DFT results

Calculations on AlB2-type TaB2 (space group P6/mmm) with DFT (PBE) yield an average DOS within approximately ±0.2 eV of the Fermi level of 0.338 states/eV per atom, a mean Fermi speed of 8.604 10⁵ m/s, an intraband plasma frequency ωp (isotropic average) of 8.994 eV, a bare in-plane plasma frequency ωp,ab of 8.922 eV, an ωp ∥ c of 9.136 eV and a product of resistivity and electron mean free path, averaged over directions of 5.850 10⁻¹⁶ Ω m².

Calculations on NbW3Mo2 (space group Amm2) (+2.25% uniaxial strain along [010], other dimensions held) with r2SCAN meta-GGA (remark: doubtful: the k-mesh, or the interpolation on it, may be too coarse) yield an average DOS within approximately ±0.2 eV of the Fermi level of 0.415 states/eV per atom.

Calculations on Co (space group Fm-3m) with DFT (PBEsol) yield an average DOS within approximately ±0.2 eV of the Fermi level of 1.184 states/eV per atom, a mean Fermi speed of 3.724 10⁵ m/s, a spin polarisation near the Fermi level of -73.50 % and a maximum spin magnetic moment on a single atom of 1.725 Bohr magnetons. Experimentally, Co (cubic close-packed (fcc), nanocrystalline, Fm-3m) has an ordered moment of 1.8 μB (film, 21.6 nm, for Co, 300 K, SQUID magnetometry).

With DFT (PBEsol), we obtain for rhombohedral CuNb (space group R-3m) an average DOS within approximately ±0.2 eV of the Fermi level of 0.836 states/eV per atom and a mean Fermi speed of 5.460 10⁵ m/s.

Calculations on rhombohedral CdGePAs (space group R3m) (-3% [0001] uniaxial strain, lateral dimensions fixed) with DFT (PBEsol) yield an average DOS within approximately ±0.2 eV of the Fermi level of 0.336 states/eV per atom, an energy difference ΔE with respect to the unstrained lattice of 8.195 meV per atom and an applied uniaxial stress (σ > 0 for tension) of -3.591 GPa.

Calculations on a 2D form of VHfS4 (-1.6% in-plane uniaxial strain perpendicular to the shortest lattice vector) with DFT-LDA yield an average DOS within approximately ±0.2 eV of the Fermi level of 0.573 states/eV per atom, a spin polarisation near the Fermi level of 42.53 % and a maximum spin magnetic moment on a single atom of 0.689 Bohr magnetons.

With PW91, we obtain for zincblende NbN an average DOS within approximately ±0.2 eV of the Fermi level of 0.722 states/eV per atom, a mean Fermi speed of 3.624 10⁵ m/s and an E − E_rocksalt of 208.4 meV per atom.

With PW91, we obtain for trigonal GaAgCaSb2 (space group P3m1) (ε_biax = +2% in the (0001) plane) an average DOS within approximately ±0.2 eV of the Fermi level of 0.289 states/eV per atom.

With AM05, we obtain for B2 AgMg an average DOS within approximately ±0.2 eV of the Fermi level of 0.279 states/eV per atom, a mean Fermi speed of 12.85 10⁵ m/s and a c12 of 60.33 GPa. Experimentally, it has a C12 of 57.65 GPa (beta', single crystal, 200 K).

With BLYP, we obtain for B2 PdMg an average DOS within approximately ±0.2 eV of the Fermi level of 0.439 states/eV per atom and a mean Fermi speed of 8.608 10⁵ m/s.

Calculations on monoclinic Pb3Sn2Si3 (space group Pm) (external pressure of 1.5 GPa) with PW91 yield an average DOS within approximately ±0.2 eV of the Fermi level of 0.395 states/eV per atom.

With MS2, we obtain for RhCo (space group P-6m2) an average DOS within approximately ±0.2 eV of the Fermi level of 0.914 states/eV per atom, a mean Fermi speed of 4.060 10⁵ m/s, a spin polarisation near the Fermi level of -43.34 % and a maximum spin magnetic moment on a single atom of 2.109 Bohr magnetons.

Calculations on orthorhombic Al4AgNi3 (space group Cmmm) with DFT (PBEsol) yield an average DOS within approximately ±0.2 eV of the Fermi level of 0.326 states/eV per atom.

With DFT (PBEsol), we obtain for tetragonal Al2NiRh (space group P4/mmm) (external pressure of 4.5 GPa) an average DOS within approximately ±0.2 eV of the Fermi level of 0.414 states/eV per atom and a mean Fermi speed of 4.804 10⁵ m/s.

With PW91, we obtain for rhombohedral ordered Cd0.6Zn0.4O (space group R-3m) (uniaxially strained by +2% along [0001]) (remark: doubtful) an average DOS within approximately ±0.2 eV of the Fermi level of 0.023 states/eV per atom.

With DFT (PBEsol), we obtain for trigonal InAg (space group P3m1) (remark: doubtful) an average DOS within approximately ±0.2 eV of the Fermi level of 0.343 states/eV per atom and a mean Fermi speed of 10.08 10⁵ m/s.

Calculations on tetragonal Pb3Ag (space group I4/mmm) with DFT (PBE) yield an average DOS within approximately ±0.2 eV of the Fermi level of 0.419 states/eV per atom and a mean Fermi speed of 9.990 10⁵ m/s.

Calculations on hexagonal WSiC2 (space group P63mc) (uniaxially strained by -1.5% along [11-20]) with optB88-vdW yield an average DOS within approximately ±0.2 eV of the Fermi level of 0.366 states/eV per atom.

With DFT (PBE), we obtain for a 2D form of ReMoS4 (-3% equibiaxial in-plane strain) an average DOS within approximately ±0.2 eV of the Fermi level of 0.441 states/eV per atom, an energy difference ΔE with respect to the unstrained lattice of 18.61 meV per atom and a mean normal membrane stress (tension positive) of -3.959 N/m.

With DFT (PBEsol), we obtain for tetragonal Ni5Fe2Pt3 (space group P4/mmm) (keeping the Mn3Fe2Ni5 lattice) an average DOS within approximately ±0.2 eV of the Fermi level of 1.146 states/eV per atom, a spin polarisation near the Fermi level of -20.27 % and a maximum spin magnetic moment on a single atom of 2.770 Bohr magnetons.

Calculations on monoclinic RuWSi4 (space group C2/m) with r2SCAN meta-GGA yield an average DOS within approximately ±0.2 eV of the Fermi level of 0.305 states/eV per atom.

With WC, we obtain for B2 OsZr an average DOS within approximately ±0.2 eV of the Fermi level of 0.202 states/eV per atom, a mean Fermi speed of 9.110 10⁵ m/s, an intraband plasma frequency ωp (isotropic average) of 4.956 eV and a product of resistivity and electron mean free path, averaged over directions of 17.88 10⁻¹⁶ Ω m².

Calculations on a 2D form of TiNiCdTe4 with WC yield an average DOS within approximately ±0.2 eV of the Fermi level of 0.790 states/eV per atom, a spin polarisation near the Fermi level of -5.02 % and a maximum spin magnetic moment on a single atom of 0.149 Bohr magnetons.

With r2SCAN meta-GGA, we obtain for Ni3GaN (space group Pm-3m) (on the lattice of Mn3GaN) an average DOS within approximately ±0.2 eV of the Fermi level of 0.316 states/eV per atom and a maximum spin magnetic moment on a single atom of 0.000 Bohr magnetons.